Computed values

compound	symmetry	case	functional	remark	result	measured
In2Ca2S5	P-3m1	-	rVV10	without LO-TO splitting	top zone-centre optical mode 392 cm-1	-
GaInSrSe4	I222	-	DFT (LDA)	-	hole conductivity effective mass (directional harmonic mean) 0.729 m0	-
Ta2VC3	P4/mmm	-	r2SCAN+SOC	-	atomic volume 10.5 Å3/atom	-
BiInS2	P2/c	-	DFT-HSE06	-	electronic DOS in a window of about ±0.2 eV centered on the Fermi energy 0.093 states/eV per atom	-
orthorhombic V2O5	Pmmn	+1.5% uniaxial strain along [010]	MACE-MPA-0 (machine-learned potential)	doubtful: it relaxed to a cell whose proportions differ from the given one's by over 8%	lowest zone-center optical phonon frequency (negative if imaginary) 61.27 cm-1	-
Mn2CuMoO6	R3	-	optB88-vdW	-	calculated electronic band gap 0.00 eV	-
BaTeO3	P21/m	-	DFT-HSE06	-	calculated electronic band gap 3.90 eV	optical gap = 3.8 eV (from a Tauc plot for direct transitions, at an unstated temperature, by diffuse reflectance, on a powder)
Pb4Se3S	Cm	-	DFT-r2SCAN	-	atomic volume 37.3 Å3/atom	-
SnSr4As	Cmcm	-	DFT-HSE06	-	atomic volume 36.1 Å3/atom	-
Ge4SSeTe2	R3m	at 3 GPa	DFT-HSE06	-	calculated electronic band gap 0.52 eV	-
Cu3Pt2Co	Cmcm	-	EAM (force field)	-	bulk modulus 181 GPa	-
Al2InP2Sb	Imm2	-	PBEsol+D3(BJ)	-	calculated electronic band gap 0.26 eV	-
Au4TeSe5	I4/m	-	DFT-r2SCAN	-	atomic volume 21.4 Å3/atom	-
ilmenite-type MnMgO3	-	-	optPBE-vdW	not the ground state	atomic volume 9.9 Å3/atom	-
NiBaF6	R-3m	-	DFT (LDA)	-	atomic volume 12.5 Å3/atom	-
NbAs2	C2/m	+3% biaxial strain in the (100) plane, other dimensions held	DFT-r2SCAN	-	energy relative to the unstrained structure 29.02 meV/atom; mean in-plane stress σ∥ (positive = tensile) 7.990 GPa	-
Nb5Ru	P4/mmm	-0.8% uniaxial strain along [100]	DFT-r2SCAN	-	lowest zone-center optical phonon frequency (negative if imaginary) 78.62 cm-1	-
Sr2RbO6I	R-3	-	TASK	-	me* 0.93 m0	-
NbTiMo4	P3m1	-	DFT-HSE06	-	atomic volume 15.7 Å3/atom	-
Si3Ge	C2/m	-	DFT-PBEsol	-	atomic volume 20.6 Å3/atom	-
ScSbTi4O11	Cm	-	DFT-HSE06	-	calculated electronic band gap 2.93 eV	-
Mn3CdN	Pm-3m	-	DFT-PBEsol	not the ground state	lowest zone-center optical phonon frequency (negative if imaginary) 132.8 cm-1	-
vacancy-ordered double perovskite Cs2PbCl6	Fm-3m	-	DFT-HSE06	-	formation energy -1.42 eV/atom	-
Al2InN3	Imm2	+2.4% biaxial strain in the (001) plane	DFT-r2SCAN	without LO-TO splitting	top zone-centre optical mode 707 cm-1	-